In3GaPAs2Sb in Pm, monoclinic
functional: DFT (PBEsol)
remark: doubtful
Debye temperature from elastic constants: 252.9 K

hcp scandium in P63/mmc, hexagonal
functional: DFT (PBEsol)
volume per atom: 23.6 Å³/atom
experiment: volume 24.97 Å³/atom (diffraction)

YNbPd (110) in I4mm, tetragonal, 11.4 Å thin film
functional: DFT (PBE)
DOS within ~0.2 eV of EF: 1.039 states/eV per atom

anti-CdI2-type CTa2 (11-20), 6.2 Å thin film
functional: PET-OMAD-S (machine-learned potential)
surface energy γ: 3.64 J/m²